PbSi4C3Ge2 in P3m1
functional: rVV10
density: 5.261 g/cm³
mean distance to the nearest neighbour: 2.124 Å
lattice constant a: 3.201 Å
lattice constant c: 17.82 Å
mean distance from the Pb site to its first shell of neighbours: 2.458 Å

intermetallic NiCu2Sn in No. 59
functional: GGA-PBE
formation energy: 0.0 eV per atom
measured: NiCu2Sn (alloy, Fm-3m): formation enthalpy -56.39 kJ/mol (298 K, tin solution drop calorimetry)

InB7N8 in No. 35, at 2 GPa
functional: r2SCAN+rVV10
remark: doubtful
hole mass (harmonic mean over directions): 0.687 m_e

CdGeCl6, two-dimensional (2D) nanosheet
functional: HSE06+D3(BJ)
calculated smallest direct gap: 3.953 eV

cubic perovskite CsSrF3, in the CsHgF3 lattice
functional: GGA-PBE
mean distance to the nearest neighbour: 2.530 Å
mean distance from the Sr site to its 6 nearest neighbours: 2.336 Å

Al3As2Sb in No. 156, +1.5% equibiaxial strain in (10-10), other strain components zero
functional: GGA-PBEsol
lowest optical phonon at the zone centre (negative if imaginary): 52.75 cm⁻¹

niobium oxide (NbO2) in No. 12
functional: GGA-PBE
density of states within about 0.4 eV of the Fermi level: 0.310 states/eV per atom

Li2VSe2 in Fmm2, -2% biaxial strain in the (001) plane
functional: GGA-PBEsol
lattice constant a: 7.984 Å
lattice constant b: 8.253 Å
lattice constant c: 11.97 Å
density: 3.752 g/cm³
mean distance to the nearest neighbour: 2.497 Å
shortest distance from V to its first shell of neighbours: 2.474 Å

tungsten telluride (WTe2), two-dimensional (2D) nanosheet
functional: revPBE
calculated smallest direct gap: 1.071 eV

ordered In0.8Ga0.2As in No. 160
functional: GGA-PBE
volume: 28 Å³ per atom

intermetallic MgAgHgSn in No. 216
functional: GGA-PBE
density of states within about 0.2 eV of the Fermi level: 0.487 states/eV per atom
mean Fermi velocity: 10.30 10⁵ m/s

AuCu3-type MgPd3
functional: MACE-MPA-0 (machine-learned potential)
longitudinal speed of sound in a polycrystal: 4.131 km/s
transverse speed of sound in a polycrystal: 1.967 km/s
elastic Debye temperature: 262.1 K

nickel aluminum germanide (Ni7Al2Ge2) in No. 187
functional: MACE-MPA-0 (machine-learned potential)
remark: without LO-TO splitting
highest zone-center phonon frequency: 375 cm⁻¹

titanium molybdenum rhenium sulfide (TiMo2ReS8) in No. 187
functional: rev-vdW-DF2
largest spin moment on one atom: 0.469 μB

intermetallic TlBi in No. 123
functional: GGA-PBEsol
density: 11.52 g/cm³
mean distance to the nearest neighbour: 3.402 Å
lattice constant a: 3.402 Å
lattice constant c: 5.146 Å
mean distance from the Tl site to its 12 nearest neighbours: 3.483 Å

half-Heusler ErNiSb
functional: r2SCAN meta-GGA
remark: doubtful
density of states within about 0.2 eV of the Fermi level: 0.340 states/eV per atom
spin polarisation near the Fermi level: -80.66 %